Calculated properties

| Compound | Symmetry | Method | Remark | Calculated energy band gap [eV] | experiment |
|---|---|---|---|---|---|
| LiNiAlBr6 | P-1 | DFT-HSE06 | - | 3.14 | - |
| Li2Mo3Se3S | P1 | DFT-HSE06 | - | 2.08 | - |
| B8 MgTe | - | G0W0 with spin-orbit coupling | - | 1.83 | MgTe (F-43m): band gap = 3.5 eV (quoted in the Experimental column of Table 1) |
| FeSc2AlO6 | R3 | DFT-HSE06 | - | 3.90 | - |
| KEr2CuS4 | Cmcm | DFT-r2SCAN | 4f levels left out | 1.22 | - |
| MgSn2O5 | Cmcm | DFT-HSE06 | - | 3.59 | - |
| Si2As2H7 | P-1 | DD-RSH-CAM with spin-orbit coupling | - | 4.75 | - |
| ZnThN2 | R-3m | DFT-HSE06 | - | 1.42 | - |
| PtGeSe4 | P2/m | r²SCAN+D4 | - | 0.57 | - |
| Cu2BeSiTe4 | Pc | DFT-HSE06 | - | 1.30 | - |
| Cu2Zn3SiS6 | C2 | DFT-HSE06 | - | 2.60 | - |
| Rh2CoGe | Fm-3m | DFT-r2SCAN | - | 0.00 | - |
| TiSiO4 | F-43m | DFT-HSE06 | - | 5.86 | - |
| CuPt14TcO16 | P-1 | DFT-HSE06 | - | 0.74 | - |
| CuSb4I11Br8Cl24 | P-1 | DFT-HSE06 | - | 1.75 | - |
| SnGeTeSe | P63mc | DFT-HSE06 | - | 0.16 | - |
| MgNi2O4 | I41/amd | DFT-HSE06 | - | 1.97 | - |
| CsSc13Hf6S32 | P2/m | r²SCAN+rVV10 | - | 1.70 | - |
| YMgGaO4 | Pnma | DFT-HSE06 | - | 5.61 | - |
| CsDyCdS3 | Cmcm | r²SCAN+rVV10 | 4f levels left out | 3.12 | - |
| Na3Bi(BO3)2 | P21/c | HSE06 with spin-orbit coupling | - | 4.42 | - |
| RbCaAgSnO4 | P21/m | DFT-HSE06 | - | 2.56 | - |
| InAs3O6 | P-1 | DFT-HSE06 | - | 4.36 | - |
| LiCuZnSiS4 | P-421m | DFT-HSE06 | - | 1.17 | - |
| GaTaW8Se3S15 | P-3m1 | DFT-HSE06 | - | 1.42 | - |
| Na3Ag3As2 | R-3m | DFT-HSE06 | - | 0.80 | - |
| AgTaO3 | R-3 | DFT-HSE06 | - | 3.95 | - |
| LiBeAl3Si33C36 | Cm | DD-r²SCANH | - | 3.33 | - |
| RbB4CN3 | P-62m | DFT-HSE06 | - | 1.49 | - |
| TiFeCoSi | R-3m | DFT-r2SCAN | - | 0.00 | - |
| Mg2CdSb2 | Ibca | DFT-HSE06 | - | 0.96 | - |
| Zn3BeO4 | Pmn21 | DFT-HSE06 | - | 3.49 | - |